First-principles data

When Mn3SnC (Pm-3m) ((001) in-plane biaxial strain of +2%) is calculated with GGA-PBE, the ρ is 8.069 g/cm³, the average nearest-neighbor distance is 2.119 Å, the minimum first-shell distance around Mn is 1.927 Å, the maximum first-shell bond length around manganese is 1.986 Å and the lattice strain Δd/d0 of the (001) planes is -1.078 %.
When NiSnSe (P2_13) is calculated with GGA-PBE, the ρ is 7.466 g/cm³, the average nearest-neighbor distance is 2.500 Å, the cell length a is 6.110 Å and the average of the 6 shortest interatomic distances from the Ni site is 2.528 Å.
When AgNO2 (Imm2) is calculated with GGA-PBEsol, the ρ is 4.799 g/cm³, the average nearest-neighbor distance is 1.488 Å and the cell parameter along the c axis is 4.988 Å. In experiments on AgNO2 (Imm2), the density is 4.45 g/cm³ (293 K) and a = 3.528, b = 6.172, c = 5.181 Å (diffraction, on the paper's own axes).
When Li2BiSbO4 (Pmma) is calculated with r²SCAN, the ρ is 6.440 g/cm³, the average nearest-neighbor distance is 2.139 Å, the cell length a is 4.401 Å, the cell parameter along the b axis is 4.281 Å, the cell parameter along the c axis is 11.18 Å and the average of the 6 shortest interatomic distances from the O site is 2.323 Å.
We ran rev-vdW-DF2 on W2Re2SSe7 (P3m1) and found that its ρ is 9.155 g/cm³, its average nearest-neighbor distance is 2.516 Å, its cell length a is 3.286 Å, its cell parameter along the c axis is 25.69 Å and its average of the 6 shortest interatomic distances from the Re site is 2.507 Å.
We ran GGA-PBEsol on SnPbSi14 (P-42m) and found that its ρ is 3.429 g/cm³, its average nearest-neighbor distance is 2.398 Å, its cell length a is 5.584 Å, its cell parameter along the c axis is 11.17 Å and its average of the 4 shortest interatomic distances from the Pb site is 2.572 Å.
We ran GGA-PBEsol on CdSnO2 (P4/nmm) and found that its ρ is 5.652 g/cm³, its average nearest-neighbor distance is 2.228 Å, its cell length a is 4.087 Å, its cell parameter along the c axis is 9.254 Å and its average of the 4 shortest interatomic distances from the Cd site is 2.175 Å.
We ran GGA-PBE on AuB3P3 (Pm) and found that its ρ is 4.611 g/cm³, its average nearest-neighbor distance is 1.854 Å, its cell length a is 5.653 Å, its cell parameter along the b axis is 4.159 Å, its cell parameter along the c axis is 5.687 Å and its β (conventional cell) is 119.8 degrees.
When dhcp Au is calculated with GGA-PBEsol, the ρ is 19.23 g/cm³, the average nearest-neighbor distance is 2.868 Å, the cell length a is 2.868 Å, the cell parameter along the c axis is 9.547 Å and the average of the 12 shortest interatomic distances from the Au site is 2.887 Å. Experimentally, Au (fcc, Fm-3m) has a density of 19.29 g/cm³ (293 K).
We ran GGA-PBEsol on In7N5As2 (R3m) and found that its ρ is 6.561 g/cm³, its average nearest-neighbor distance is 2.248 Å, its cell length a is 3.688 Å, its cell parameter along the c axis is 65.98 Å and its average of the 4 shortest interatomic distances from the N site is 2.206 Å.
We ran GGA-PBEsol on TiNbO4 (R-3m) and found that its ρ is 5.867 g/cm³, its average nearest-neighbor distance is 2.098 Å, its cell length a is 3.465 Å, its cell parameter along the c axis is 16.72 Å and its average of the 8 shortest interatomic distances from the Nb site is 2.104 Å.
When RhCo (Imma) is calculated with DFT-LDA (remark: doubtful), the ρ is 11.60 g/cm³, the average nearest-neighbor distance is 2.521 Å, the cell length a is 5.095 Å, the cell parameter along the b axis is 7.218 Å and the cell parameter along the c axis is 5.042 Å.
When In5NP4 (R3m) is calculated with GGA-PBE, the ρ is 4.866 g/cm³, the average nearest-neighbor distance is 2.459 Å, the cell length a is 4.094 Å, the cell parameter along the c axis is 50.22 Å and the mean first-shell distance ⟨R⟩ for the In site is 2.506 Å.
When corundum-type Ti2O3 (R-3c) is calculated with GGA-PBE, the ρ is 4.538 g/cm³, the average nearest-neighbor distance is 2.021 Å, the cell length a is 5.100 Å, the cell parameter along the c axis is 14.01 Å and the average of the 6 shortest interatomic distances from the Ti site is 2.049 Å. In experiments on it, the density is 4.56 g/cm³ and a = 5.157, c = 13.61 Å (corundum, 296 K, X-ray diffraction).
We ran GGA-PBEsol on ZrSiC2 (Pm) and found that its ρ is 5.048 g/cm³, its average nearest-neighbor distance is 1.995 Å, its cell length a is 5.531 Å, its cell parameter along the b axis is 3.212 Å, its cell parameter along the c axis is 13.29 Å and its β (conventional cell) is 93.09 degrees.
When ordered Ba1.5Sr0.5OCl2 (Cm) is calculated with GGA-PBE, the ρ is 3.821 g/cm³, the average nearest-neighbor distance is 2.712 Å, the cell length a is 14.06 Å, the cell parameter along the b axis is 6.565 Å, the cell parameter along the c axis is 7.343 Å and the β (conventional cell) is 120.3 degrees.